According to PBEsol0, InSb (pressurized to 8 GPa) has a calculated band gap of 1.67 eV. Experiment gives InSb (zinc blende, F-43m) at ambient pressure a band gap of 0.17 eV (300 K, FTIR transmittance).